tetragonal MgScSe₂I [I-4m2]; r2SCAN meta-GGA; lattice constant a: 4.313 Å; lattice constant c: 15.95 Å; density: 3.965 g/cm³; mean distance to the nearest neighbour: 2.671 Å; shortest distance from Mg to its first shell of neighbours: 2.580 Å; longest distance from Mg to its first shell of neighbours: 2.580 Å
cupric bromide (CuBr₂), two-dimensional (2D) nanosheet; DFT (PBE); work function: 5.98 eV
monoclinic TaNbN [Cm], [100] axis strained uniaxially by +0.8%; r2SCAN meta-GGA; longest distance from Ta to its first shell of neighbours: 2.166 Å; mean transverse strain: -0.222 %
wurtzite BP [P63mc]; DFT (PBE); elastic constant C13: 22.85 GPa; elastic constant C33: 451.1 GPa; elastic constant C44: 134.6 GPa; Poisson's ratio (Hill average): 0.124; Vickers hardness (empirical estimate): 24.61 GPa; longitudinal speed of sound in a polycrystal: 11.34 km/s [experimental value: BP (F-43m): Poisson's ratio = 0.15 (polycrystal, derived from nanoindentation modulus and X-ray bulk modulus), Vickers hardness = 33 GPa (indentation)]
NbReS4, sheet, +2.4% biaxial strain in its plane; SevenNet-0 (machine-learned potential); lowest optical phonon at the zone centre (negative if imaginary): 71.44 cm⁻¹
orthorhombic InGaAsSb [Pmm2]; PET-OMat-S (machine-learned potential); formation energy: -0.16 eV/atom
trigonal Ga₅AlP₄As₂ [P3m1], [11-20] axis strained uniaxially by -1.6%; DFT (PBEsol) (remark: doubtful: the gap is so narrow that the bands may be inverted); hole mass (harmonic mean over directions): 0.188 m_e
Mg2Zn3O5 [R3m], -1% uniaxial strain along [0001]; PBEsol+D3; electron effective mass: 0.22 m_e
hexagonal NaLiO₂ [P6₃/mmc]; rSCAN; electron effective mass: 1.18 m_e
polar orthorhombic hafnia [Pca2₁], under biaxial strain of +3% in the (001) plane; PET-OMat-S (machine-learned potential); energy relative to the unstrained cell: 22.65 meV/atom; mean in-plane stress, positive in tension: 8.239 GPa
tetragonal IrMn [P4/mmm], under biaxial strain of +1.2% in the (001) plane; DFT (PBEsol); volume: 12.9 Å³/atom [experimental value: unstrained IrMn (P4/mmm): volume = 13.53 Å³/atom (diffraction)]
rhombohedral ZrMoCN [R3m]; DFT (PBE); density of states within about 0.2 eV of the Fermi level: 0.385 states/eV per atom; mean Fermi velocity: 4.813 10⁵ m/s
Pt7FeNi8 [Fmmm]; DFT (PBEsol); density of states within about 0.4 eV of the Fermi level: 1.339 states/eV per atom; spin polarisation near the Fermi level: -40.18 %; largest spin moment on one atom: 3.070 μB
Ti4B3C [Pm]; DFT (PBE); volume: 10.3 Å³/atom
monoclinic Ga₃AlN₄ [Pm], under biaxial strain of -3% in the (001) plane; HSE06@PBE; computed band gap: 3.97 eV [experimental value: Al0.25Ga0.75N (alloy): optical gap = 4.2 eV (film, nanostructure, 10 K, approximate absorption edge, waveguide layer in GaN quantum dot heterostructure, photoluminescence excitation)]
rhombohedral Mg₂SSe [R-3m], under biaxial strain of +2.4% in the (11-20) plane; DFT (PBEsol); computed smallest direct gap: 2.277 eV
monoclinic SnPtS₄ [P2/m]; PBE+D3(BJ); volume: 20.0 Å³/atom
trigonal calcium magnesium nitride (CaMg₂N₂) [P-3m1]; GW (G₀W₀@PBE); computed band gap: 2.97 eV [experimental value: band gap = 3.2 eV (trigonal P-3m1, powder, 300 K, diffuse reflectance)]
monoclinic CoPt₃Si₄ [Pm], biaxially strained by +1.5% in the (001) plane, cell otherwise fixed; r2SCAN meta-GGA; density of states within about 0.2 eV of the Fermi level: 0.266 states/eV per atom; energy relative to the unstrained cell: 8.795 meV/atom; mean in-plane stress, positive in tension: 6.393 GPa
trigonal YGaAl₂N₄ [P3m1], [0001] axis strained uniaxially by -3%; DFT (PBE); mean transverse strain: 0.869 %
trigonal Na₂Fe₂B₂O₇ [P-31c]; PBE+U; volume: 13.2 Å³/atom
tetragonal FeBiAsS [P4/nmm]; DFT (PBE); magnetic moment: 0.49 μB/atom
orthorhombic LiFeZrO₄ [Imma]; r2SCAN meta-GGA; magnetic moment: 0.00 μB/atom
wurtzite GaN [P63mc], +1.5% uniaxial strain along [11-20], other dimensions held; DFT (PBEsol); static dielectric constant: 10.7 [experimental value: unstrained GaN (wurtzite, P63mc): static permittivity = 8.9]
W2SiGe3 [Cm]; DFT (PBEsol); formation energy: 0.30 eV/atom
orthorhombic FeCoNi [Imm2]; DFT (PBE); volume: 11.2 Å³/atom
monoclinic Mo₃FeN₄ [P2/m]; MACE-MPA-0 (machine-learned potential); volume: 9.6 Å³/atom
cinnabar-type mercuric selenide; PBE+D3(BJ); volume: 25.8 Å³/atom [experimental value: HgSe (F-43m): volume = 27.98 Å³/atom (diffraction)]
rhombohedral TiMoCSi [R3m], +1.2% [11-20]/[1-100] shear strain; DFT (PBEsol); density of states within about 0.2 eV of the Fermi level: 0.778 states/eV per atom; mean Fermi velocity: 3.560 10⁵ m/s; energy relative to the unstrained cell: 0.389 meV/atom; shear stress: 0.824 GPa
tetragonal Ti₂Ga₂SnGe [P4mm], under biaxial strain of -3.6% in the (001) plane; MACE-MPA-0 (machine-learned potential); volume: 17.1 Å³/atom
orthorhombic Nb₂WMoS₈ [Pmm2], under biaxial strain of -2% in the (010) plane; PBE+D3(BJ); density of states within about 0.4 eV of the Fermi level: 0.449 states/eV per atom; energy relative to the unstrained cell: 12.00 meV/atom; mean in-plane stress, positive in tension: -5.350 GPa
orthorhombic ScAlPAs [Pmm2]; SevenNet-0 (machine-learned potential); lowest optical phonon at the zone centre (negative if imaginary): 97.65 cm⁻¹